With OFR2, we obtain for tetragonal Al5Ni4 [I4/mmm] a theoretical band gap of 0.00 eV.
With DFT (PBEsol), we obtain for Pb2YNbO6 [C2/m] (+2.4% biaxial strain in the (001) plane, other dimensions held) a theoretical band gap of 2.01 eV.
With HSE06+D3, we obtain for rhombohedral Sb2Se2Te [R3m] (shear strain of +3.6% between the [11-20] and [0001] directions) a theoretical band gap of 0.64 eV.
Calculations on orthorhombic CsCa2BiO5 [Immm] with DD-PBE0 yield a theoretical band gap of 3.63 eV.
Calculations on orthorhombic GeSiC [Ima2] (at a pressure of 1.5 GPa) with hybrid DFT (HSE06) yield a theoretical band gap of 0.00 eV.
With hybrid DFT (HSE06), we obtain for rhombohedral NaBrI6 [R-3m] a theoretical band gap of 1.97 eV.
Calculations on monoclinic Sc6Bi2SbS3 [C2/m] (fixed Sc6Bi2SbSe3 cell) with hybrid DFT (HSE06) yield a theoretical band gap of 0.00 eV.
Calculations on monoclinic NbWSe4 [Cm] with DFT (LDA) yield a theoretical band gap of 0.00 eV.
Calculations on hcp Cu [P63/mmc] (+1.5% biaxial strain in the (0001) plane) with hybrid DFT (HSE06) yield a theoretical band gap of 0.00 eV. Measurements on unstrained Cu (phase not stated) find a band gap of 0 eV (a metal, no gap).
With hybrid DFT (HSE06), we obtain for orthorhombic VMoPt14 [Imm2] a theoretical band gap of 0.00 eV.
With hybrid DFT (HSE06), we obtain for orthorhombic InSb3Se2Te4 [Imm2] a theoretical band gap of 0.00 eV.
With DD-r²SCANH, we obtain for SiI3 [R-3] a theoretical band gap of 4.99 eV.
Calculations on monoclinic Na2ScCrSe4 [P2/m] (ferromagnetic alignment) with AM05 yield a theoretical band gap of 0.52 eV.
With PBEsol+DMFT, we obtain for tetragonal Sc5CoGa4 [P4/mmm] ((001) plane strained biaxially by -2%) a theoretical band gap of 0.00 eV.
Calculations on UNiSb [P63/mmc] with DFT (PBEsol) yield a theoretical band gap of 0.00 eV.
Calculations on hexagonal NpAlGa [P63/mmc] with hybrid DFT (HSE06) yield a theoretical band gap of 0.00 eV.
With rev-vdW-DF2, we obtain for 3R-MoSSe [R3m] a theoretical band gap of 0.77 eV. When MoSSe (P3m1) is measured, the optical gap is 1.78 eV (film, 1 layer, 0 K, photoluminescence of the neutral exciton).
With r²SCAN+rVV10, we obtain for Ni5AgSe [P4/mmm] a theoretical band gap of 0.00 eV.
Calculations on tetragonal bilayer strontium ruthenate ((110) plane strained biaxially by +2%) with HISS yield a theoretical band gap of 0.00 eV.
Calculations on cubic In2CaGe [Fm-3m] with HSEsol yield a theoretical band gap of 0.00 eV.
With hybrid DFT (HSE06), we obtain for cubic Ba2MgSeO6 [Fm-3m] ((001) plane strained biaxially by -1.2%) a theoretical band gap of 2.63 eV.
With DFT (PBEsol), we obtain for trigonal Li3AgSc4Se8 [P-3m1] (fixed Li3AgLu4Se8 cell) a theoretical band gap of 0.85 eV.
Calculations on orthorhombic AlB7N8 [Imm2] with rev-vdW-DF2 yield a theoretical band gap of 1.99 eV.
With hybrid DFT (HSE06), we obtain for monoclinic NiIr2Se4 [C2/m] a theoretical band gap of 0.00 eV.
With SG4, we obtain for D019 V3Sn ((0001) plane strained biaxially by -1.5%) a theoretical band gap of 0.00 eV. Experiment gives unstrained V3Sn (Pm-3n) a band gap of 0 eV (a metal, no gap).
Calculations on rorisite (CaFCl) [P4/nmm] with TPSS yield a theoretical band gap of 5.96 eV.
With hybrid DFT (HSE06), we obtain for triclinic CuAg3Si2Se6 [P1] (at a pressure of 2 GPa) a theoretical band gap of 1.03 eV.
With hybrid DFT (HSE06), we obtain for monoclinic ordered RhI2.5Br0.5 [Cm] a theoretical band gap of 1.83 eV.
With DFT (PBEsol), we obtain for RbLiCrO4 [P63] a theoretical band gap of 2.95 eV.
Calculations on monoclinic HfV2TiN2 [Pm] with SCAN yield a theoretical band gap of 0.00 eV.
With HISS, we obtain for NpTe2 [P4/nmm] a theoretical band gap of 0.00 eV.
Calculations on tetragonal Ni4Ag5Cu [P4/mmm] with DFT (PBEsol) yield a theoretical band gap of 0.00 eV.